First-principles data

Calculations on Nb5Ni (Cmmm, orthorhombic) with PET-OMat-S (machine-learned potential) yield a volume of 17 Å³/atom. When Nb5Ni (Fd-3m) is measured, the volume is 16.44 Å³/atom (diffraction).